1. L21 AgAuZn2, (110) surface: BEEF-vdW, on RPBE's structures ΔE_OH* (BEEF-vdW) -0.34 eV, adsorption energy ΔE_Cl calculated with the BEEF-vdW functional -0.98 eV, BEEF-vdW adsorption energy difference E_ads(Cl) − E_ads(OH) -0.64 eV
2. Sr4Pd3Ge (space group #38): DFT (r2SCAN) calculated band-gap energy 0.0 eV
3. BaV8O21 (space group #2): r²SCAN+U average volume per atom 13 Å³ per atom
4. LiCr(CO3)2 (space group #148): r²SCANh average volume per atom 9 Å³ per atom
5. CuMg2InTe4 (space group #121), (110) surface: r²SCAN+rVV10 surface energy per unit area 0.5 J/m²
6. Y8CN3 (space group #166): DFT (r2SCAN) shear modulus 28 GPa, elastic modulus (E) 74 GPa
7. Sc4Sb3Se (space group R-3m): DFT (r2SCAN) shear modulus 45 GPa, elastic modulus (E) 111 GPa
8. ZnC4N2H14Cl4 (space group #14): r²SCAN+D4 E_f -0.5 eV per atom
9. Cu2ZnSnTe3Se (space group #8), (010) surface: DFT (r2SCAN) surface energy per unit area 0.4 J/m²
10. MnFe2Ga3 (space group #123), (203) surface: DFT (r2SCAN) surface energy per unit area 1.4 J/m²
11. BaGe2O5 (space group Cmce): G0W0 with the Bethe-Salpeter equation (from r²SCAN) calculated optical energy gap from BSE on top of G0W0 4.32 eV, energy of the lowest-lying direct excitonic state at the G₀W₀+BSE level 4.32 eV, calculated Eb of the optical-gap exciton 0.32 eV
12. La3Pd4Ga4 (space group Immm), (105) surface: DFT (r2SCAN) surface energy per unit area 1.1 J/m²
13. Mg4InGa7Sn4N16 (space group I-4), (102) surface: DFT (r2SCAN) (remark: may be polar) surface energy per unit area 2.4 J/m²
14. BaSc2O2 (space group I4/mmm): r²SCAN+rVV10 density 3.56 g/cm³, decomposition energy (negative if stable) 154 meV atom⁻¹, E_coh 5.73 eV per atom, electronic density of states at the Fermi level N(EF) 0.34 per eV per atom
15. Be8Sn7CAs12P4 (space group #1): r²SCANh calculated band-gap energy (incl. SOC) 0.99 eV, density 4.90 g/cm³, decomposition energy (negative if stable) 128 meV atom⁻¹
16. PrOS (space group #64): hybrid DFT (HSE06) (remark: 4f levels left out) calculated band-gap energy 2.4 eV
17. CuPt-ordered GaAs0.5P0.5: G0W0 from r²SCAN one-shot GW band gap 2.10 eV; vs experiment: GaAs0.5P0.5 (alloy, F-43m): band gap = 2.0 eV (300 K)
18. B1 CdS: r²SCAN+rVV10 density 6.00 g/cm³, decomposition energy (negative if stable) 38 meV atom⁻¹, E_coh 2.95 eV per atom; vs experiment: CdS (phase not stated): cohesive energy = 132 kcal/mol (four-coordinate structure); CdS (wurtzite, zincblende): density = 4.82 g/cm³ (300 K)
19. LiTl3O2 (space group #12): DFT (r2SCAN) average volume per atom 22 Å³ per atom
20. Y5Co5Ga (space group #63): DFT (r2SCAN) calculated band-gap energy 0.0 eV
21. SrIrIn2 (space group Cmcm): r²SCAN+rVV10 equilibrium crystal shape (ECS) elongation 1, flatness of the equilibrium crystal habit 1.14, area fraction of the dominant facet family in the Wulff shape 27 %, mean surface energy of the equilibrium morphology 1.069 J/m², formation energy ΔEf for a 5 nm crystallite -0.313 eV per atom, sphericity of the Wulff shape 0.95
22. BaPt (space group #194), (10-10) surface: DFT (r2SCAN) r2SCAN-calculated hydrogen adsorption energy ΔE_H -0.49 eV
23. pyrite-type RhTe2, (100) surface: DFT (r2SCAN) r2SCAN-calculated oxygen adsorption energy ΔE_O 1.927 eV, r2SCAN-calculated adsorption energy E_ads for OOH 3.78 eV, ΔE(O*) − ΔE(OOH*) computed with r2SCAN -1.85 eV
24. C2ONSF (space group #29), (401) surface: r²SCAN+rVV10 surface energy per unit area 0.1 J/m²
25. CuIn3P2Te2 (space group #42): hybrid DFT (HSE06) calculated band-gap energy 0.9 eV
26. AlB2-type ZrB2: DFT (r2SCAN) density 6.07 g/cm³, E_coh 7.09 eV per atom, electronic density of states at the Fermi level N(EF) 0.092 per eV per atom; vs experiment: density = 6.09 g/cm³ (AlB2 type, X-ray density), cohesive energy = 484.15 kcal/mol, or 6.9983 eV per atom (derived from formation enthalpy at 298 K)
27. ZnNiGeO4 (space group #91): r²SCAN+U largest local moment 1.70 μ_B
28. LaGeS3 (space group #14): r²SCAN+rVV10, without spin-orbit coupling, at 300 K conduction-band density of states effective mass 1.55 m_e, hole density-of-states effective mass 1.17 m_e
29. Fe8Co (space group #139), (110) surface: RPBE E_ads(H) from RPBE -0.57 eV, E_ads(Cl) from RPBE -1.43 eV, RPBE adsorption energy of H relative to that of Cl 0.86 eV
30. fcc Ca (space group #225), (111) surface: DFT (r2SCAN) (remark: on (111)) r2SCAN activation energy for NH3 dissociation from the gas phase 0.25 eV, r2SCAN E_act for NH3_ads dissociation 0.97 eV, DFT-r2SCAN transition-state energy for bond cleavage in NH3 0.248 eV, r2SCAN energy of NH3 fragments coadsorbed on neighboring sites -2.33 eV
31. BaAgTeF (space group #129): hybrid DFT (HSE06) calculated smallest valence-to-conduction band separation at the same k-point 2.51 eV, calculated band-gap energy (incl. SOC) 2.26 eV
32. GeS2 (space group #122), (112) surface: DFT (r2SCAN) surface energy per unit area 0.5 J/m²